Simulation summary

K2NiF4-type Ca2SiO4 (space group I4/mmm) / DD-RSH-CAM / calculated band gap 8.17 eV
ordered Hg0.5Zn0.5Se0.5Te0.5 (space group R3m) / B3LYP+SOC / volume 30.7 Å³/atom
CuAl2PSe2 (space group I-4m2) / DFT-PBEsol / bulk modulus 78 GPa
GeS2 (space group P21/c), in the SiS2 lattice / PET-OMAD-S+D3(BJ) (machine-learned potential) (remark: without LO-TO splitting) / highest zone-center phonon frequency 429 cm-1
HfSiC2 (space group P3m1) / DFT-PBEsol / elastic constant C13 131.4 GPa / elastic constant C33 235.8 GPa / elastic constant C44 43.86 GPa / Poisson's ratio (Hill average) 0.339 / longitudinal speed of sound in a polycrystal 5.860 km/s / transverse speed of sound in a polycrystal 2.891 km/s
Ta2NbW3C3 (space group P3m1) / r2SCAN+D3(BJ)-ATM / formation energy -0.39 eV/atom
RbSrCO3F (space group P-6m2) / DFT (LDA) / volume 15.5 Å³/atom; vs measured: volume = 16.65 Å³/atom (293 K, diffraction)
TaIrGe (space group F-43m) / DFT-PBEsol / bulk modulus 217 GPa
Ge3Si6C (space group Cm), uniaxial strain ∥ [001]: -3% / GFN1-xTB (tight binding) / energy relative to the unstrained cell 8.618 meV/atom / uniaxial stress, positive in tension -4.453 GPa
CdHg5S4Te2 (space group P3m1) / DFT-PBEsol / volume 28.1 Å³/atom
Ga2SiS (space group I-42d), +1% uniaxial strain along [100] / DFT-r2SCAN (remark: without LO-TO splitting) / highest zone-center phonon frequency 410 cm-1
Si7C (space group P-4m2), +0.5% (001) biaxial strain / DFT-r2SCAN (remark: doubtful: the average over energy may be far from the value at the Fermi level itself, and can even change the other way) / density of states within about 0.2 eV of the Fermi level 0.024 states/eV per atom
MoAs (space group P4/nmm), in the MoSi lattice / DFT-r2SCAN / density of states within about 0.2 eV of the Fermi level 0.415 states/eV per atom / mean Fermi velocity 6.467 10⁵ m/s / Drude plasma energy (mean over directions) 6.358 eV / Drude plasma energy (in the basal plane) 6.752 eV / Drude plasma energy (along c) 5.487 eV / resistivity times mean free path, ρλ (mean over directions) 8.994 10⁻¹⁶ Ω m²
ZnSeF (space group C2), +1.6% (001) biaxial strain / DFT-r2SCAN / lowest optical phonon at the zone centre (negative if imaginary) 64.23 cm⁻¹
YFe2GeSi (space group I4mm) / DFT (LDA) (remark: doubtful: it includes the strain energy of another functional's geometry) / formation energy -0.70 eV/atom
ZrSn3S7Se (space group P3m1), [11-20]–[1-100] shear strain: +3.38% / r2SCAN50 / calculated smallest direct gap 4.274 eV